Calculations on Rb2CdNiF6 (Fm-3m) with GW (G0W0@r²SCAN) (remark: not the ground state) yield a calculated maximum gap around the Fermi energy of 5.781 eV and a calculated occupied-unoccupied gap of 5.781 eV.
With DFT-HSE06, we obtain for Bi substituting for Fe in Li2FeBr4 (Cmmm) (1 in 4) (remark: doubtful) a calculated maximum gap around the Fermi energy of 1.550 eV.
With r²SCAN+rVV10, we obtain for a substitutional Ru impurity at the Fe site in Sr2FeO3F (I4mm) (sublattice concentration 1/4) a calculated maximum gap around the Fermi energy of 0.760 eV and a calculated occupied-unoccupied gap of 0.760 eV.
Calculations on Sn substituting for Al (next to 4 P) in Ga3Al2P4Sb (Cm) (1 in 6) with DFT-r2SCAN yield a calculated maximum gap around the Fermi energy of 1.040 eV and a calculated occupied-unoccupied gap of 0.000 eV.
With DFT-HSE06, we obtain for a substitutional In impurity at the Ag site in chalcopyrite AgAlSe2 (sublattice concentration 1/8) a calculated maximum gap around the Fermi energy of 0.874 eV and a calculated occupied-unoccupied gap of 0.496 eV. Measurements on undoped AgAlSe2 (I-42d) find a band gap of 2.55 eV.
With DFT-r2SCAN, we obtain for V substituting for Ti in half-Heusler TiPtGe (F-43m) (1 in 8) (remark: doubtful: the run may have ended in a false, metastable or unconverged electronic or spin state) a calculated maximum gap around the Fermi energy of 0.312 eV and a calculated occupied-unoccupied gap of 0.000 eV.
With HSEsol, we obtain for a neutral Na antisite on the Sn site (3-fold site) in KNaSn2Cl6 (R3) (30 atoms/cell) a calculated maximum gap around the Fermi energy of 2.454 eV and a calculated occupied-unoccupied gap of 0.000 eV.
Calculations on a substitutional Ga impurity at the In site (next to 2 As and 2 Te) in AgIn3As2Te2 (P-4m2) (sublattice concentration 1/12) with B1WC yield a calculated maximum gap around the Fermi energy of 0.363 eV and a calculated occupied-unoccupied gap of 0.363 eV.
Calculations on a neutral S vacancy (site 4 of 5) in Cd6HgS5Se2 (R3m) (42 atoms/cell) with revPBE0 yield a calculated maximum gap around the Fermi energy of 1.916 eV and a calculated occupied-unoccupied gap of 1.916 eV.
With DFT-HSE06, we obtain for Li7AuN2 (Cmmm) a calculated maximum gap around the Fermi energy of 0.364 eV and a calculated occupied-unoccupied gap of 0.364 eV.
Calculations on HfSnS2Se2 (C2/m) with HSE06+D3(BJ) yield a calculated maximum gap around the Fermi energy of 1.412 eV and a calculated occupied-unoccupied gap of 1.412 eV.
Calculations on a substitutional Sb impurity at the Ge site (site 2 of 2) in HfZrGe2O8 (Pm) (sublattice concentration 1/8) with DFT-HSE06 yield a calculated maximum gap around the Fermi energy of 3.193 eV and a calculated occupied-unoccupied gap of 0.000 eV.
With DFT-r2SCAN, we obtain for a substitutional Ag impurity at the Sn site in Pb5SnS5Te (P3m1) (sublattice concentration 1/4) a calculated maximum gap around the Fermi energy of 0.415 eV and a calculated occupied-unoccupied gap of 0.000 eV.
With DFT-r2SCAN, we obtain for a neutral H interstitial in Rb4KI5 (Immm) (30-atom cell) a calculated maximum gap around the Fermi energy of 2.488 eV and a calculated occupied-unoccupied gap of 2.488 eV.
With r²SCAN+D3(BJ)-ATM, we obtain for a substitutional Sb impurity at the S site (5-fold site) in BaLaAgS3 (Cmcm) (sublattice concentration 1/18) (remark: doubtful) a calculated maximum gap around the Fermi energy of 1.026 eV.
Calculations on CdZn5S4Se2 (Pm) with DFT-PBEsol yield a calculated maximum gap around the Fermi energy of 1.450 eV and a calculated occupied-unoccupied gap of 1.450 eV.
With HISS, we obtain for a substitutional vanadium impurity at the Cr site in CrHfCN (Cm) (sublattice concentration 1/8) a calculated maximum gap around the Fermi energy of 0.467 eV, a calculated occupied-unoccupied gap of 0.467 eV, a net spin magnetisation per cell of 1 μB and a largest local magnetic moment (spin contribution) of 2.630 μB.
Calculations on SbAuF6 (P-1) with DFT-HSE06 yield a calculated maximum gap around the Fermi energy of 3.194 eV and a calculated occupied-unoccupied gap of 3.194 eV.
With optB88-vdW, we obtain for fergusonite YNbO4 (C2/c) a calculated maximum gap around the Fermi energy of 3.648 eV and a calculated occupied-unoccupied gap of 3.648 eV. In experiments on it, the optical gap is 4.4 eV (luminescence excitation spectrum).
Calculations on a substitutional Ge impurity at the Sb site in Na2AuSb (Cmcm) (12.5% Ge doping) with DFT-r2SCAN yield a calculated maximum gap around the Fermi energy of 0.294 eV and a calculated occupied-unoccupied gap of 0.000 eV.
With r²SCAN+D3(BJ)+SOC, we obtain for Mg3Zn18S9PTe11 (Cm) a calculated maximum gap around the Fermi energy of 1.520 eV and a calculated occupied-unoccupied gap of 0.000 eV.
With r²SCAN+D3(BJ), we obtain for Sn substituting for As in NaH4AsO5 (P21/m) (1 in 4) a calculated maximum gap around the Fermi energy of 3.092 eV and a calculated occupied-unoccupied gap of 1.134 eV.
With HISS, we obtain for Bi4Ta2O11 (P-1) a calculated maximum gap around the Fermi energy of 4.660 eV and a calculated occupied-unoccupied gap of 4.660 eV.
Calculations on a neutral P vacancy (site 5 of 5) in InGa4P5 (R3m) (30 atoms/cell) with DFT-HSE06 yield a calculated maximum gap around the Fermi energy of 0.204 eV and a calculated occupied-unoccupied gap of 0.000 eV.
With DFT-PBEsol, we obtain for a neutral Ga antisite on the P site (site 3 of 3) in Ga3P2As (C222) (24 atoms/cell) a calculated maximum gap around the Fermi energy of 0.405 eV and a calculated occupied-unoccupied gap of 0.000 eV.
Calculations on Y3Sc2InN6 (P2/m) with DFT-r2SCAN yield a calculated maximum gap around the Fermi energy of 0.835 eV and a calculated occupied-unoccupied gap of 0.835 eV.
Calculations on β-U3O8 with PBEsol0 (remark: doubtful) yield a calculated maximum gap around the Fermi energy of 2.934 eV. In the lab, U3O8 (Amm2) shows a band gap of 1.89 eV (film, UV-vis spectroscopy).
With DFT-HSE06, we obtain for a substitutional As impurity at the P site in olivine CoPO4 (25% As doping) (remark: not the ground state) a calculated maximum gap around the Fermi energy of 2.807 eV, a calculated occupied-unoccupied gap of 2.807 eV, a net spin magnetisation per cell of 16 μB and a largest local magnetic moment (spin contribution) of 3.178 μB.
With DFT-PBEsol, we obtain for a substitutional Re impurity at the Ru site in Ca2LaRuO6 (R-3) (sublattice concentration 1/4) (remark: doubtful) a calculated maximum gap around the Fermi energy of 0.203 eV.
With DD-r²SCANH, we obtain for a substitutional Sc impurity at the Sr site in CsSrF3 (Pm-3m) (sublattice concentration 1/8) (remark: doubtful: the run may have ended in a false, metastable or unconverged electronic or spin state) a calculated maximum gap around the Fermi energy of 9.685 eV, a net spin magnetisation per cell of 1 μB and a largest local magnetic moment (spin contribution) of 0.024 μB.
With DFT-HSE06, we obtain for ScCuHfSe4 (Imma) a calculated maximum gap around the Fermi energy of 0.593 eV and a calculated occupied-unoccupied gap of 0.593 eV.
Calculations on Se substituting for S (site 1 of 3) in Ga4TeS3 (Cm) (1 in 12) with PBEsol+D3(BJ) yield a calculated maximum gap around the Fermi energy of 1.000 eV and a calculated occupied-unoccupied gap of 1.000 eV.